Fe6 Ge6 Mg1 (P6/mmm, hexagonal) by DFT-r2SCAN -> electronic density of states near the Fermi level (within about 0.4 eV) 0.443 states/eV per atom, degree of spin polarisation around E_F -19.23 %, largest local spin magnetic moment μ_spin 2.471 μ_B [measured: ordered moment 1.59 μB (for Fe, powder neutron diffraction)]
Al1 N1 Y3 (Cmcm, orthorhombic), (1 1 0) surface plane, film thickness 10.2 Å by DFT-PBEsol -> WF 2.75 eV
tetragonal molybdenum dioxide, (1 1 0) surface plane, film thickness 13.1 Å by DFT-HSE06 -> magnetic moment per atom 0.67 Bohr magnetons per atom
Ba2 Ir1 O6 (P6_3mc, hexagonal), neutral iridium vacancy (VIr), 54-atom cell, chemical potentials of the pure elements by BLYP (remark: doubtful: it includes the strain energy of another functional's geometry) -> defect formation enthalpy ΔH_f 10.12 eV
Ir1 Pt1 (I4_1/amd, tetragonal), (0 0 1) surface plane, film thickness 11.6 Å by r2SCAN+SOC (remark: doubtful: it includes the strain energy of another functional's geometry) -> surface energy σ 2.51 J/m^2
Ga3 Pt1 Zr2 (P6_3/mmc, hexagonal), neutral zirconium on the platinum site (ZrPt), 36-atom cell, chemical potentials of the pure elements by MACE-MPA-0 (machine-learned potential) -> defect formation enthalpy ΔH_f 1.97 eV
Ca4 Mg3 (R-3, rhombohedral) by DFT-r2SCAN -> electronic density of states near the Fermi level (within about 0.4 eV) 0.829 states/eV per atom
B1 Hf4 In2 N1 (P-3m1, trigonal) by DFT-PBEsol (remark: without LO-TO splitting) -> highest Γ-point phonon frequency 598 cm-1